Simulation summary

* Sn₂GeS₂Se₄ [Cm]: PBE+D3(BJ) formation energy per atom -0.33 eV per atom
* hcp Cu: PBEsol density of states within about 0.2 eV of the Fermi energy 0.323 states/eV per atom
* Mo₂S₃Te [P3m1], neutral Te vacancy, supercell of 24 atoms: HSE03 theoretical largest Eg near the Fermi energy 0.485 eV, theoretical HOMO-LUMO gap 0.485 eV
* Ge2Al2S5 [P-3m1], sheet, 1 layer: r2SCAN E_vac − E_VBM 5.49 eV
* ScNbO₄ [Cmc2₁]: MACE-MPA-0 (machine-learned potential) cell volume per atom 13.2 Å^3/atom
* 3R graphite (C), two-dimensional crystal, 1 monolayer: LDA (remark: doubtful) work function φ 4.48 eV [measured: C (graphene, P63/mmc): work function = 4.34 eV (monolayer, film)]
* Ga₃N₂As(100) slab [Imm2], thickness t = 5.1 Å: LDA theoretical band gap 0.93 eV
* cubic BAs(110) slab [F-43m], thickness t = 15.2 Å: HSE06@PBE theoretical Eg (direct) 2.291 eV [measured: bulk BAs (F-43m): smallest direct gap = 4.12 eV (298 K, ellipsometry)]
* ZrTi₂PdSi₄ [Pm], Au atom occupying a Pd lattice site, substituted fraction x = 1/4: PBE ΔE_sub 1.37 eV
* Mn₃Ir, (0001) surface slab, around 8 Å in thickness: PBE density of states within about 0.2 eV of the Fermi energy 1.228 states/eV per atom
* H3OF [Pnma], sheet, 1 layer: SevenNet-0+D3(BJ) (machine-learned potential) formation energy per atom -1.36 eV per atom
* Cd2SSe [P4/mmm], (110) surface, 8.3 Å film: PBEsol surface energy σ 0.34 J/m2